First-principles data

| Compound | Symmetry | Case | Functional | Result | experimental value |
|---|---|---|---|---|---|
| orthorhombic SnGe3Si6 | Imm2, orthorhombic | point defect v_Si^0 (site 6 of 6), 30-atom supercell | r²SCAN | largest shift of a host atom 2.364 Å | - |
| monoclinic Lu2Si2O7 | P2_1/m, monoclinic | point defect P_O (site 5 of 5), 1/28 substitution | AM05 | theoretical widest gap near the Fermi level 2.120 eV; theoretical gap between filled and empty levels 0.297 eV | undoped Lu2Si2O7 (C2/m): optical gap 7.15 eV (10 K, exciton peak in synchrotron VUV luminescence excitation) |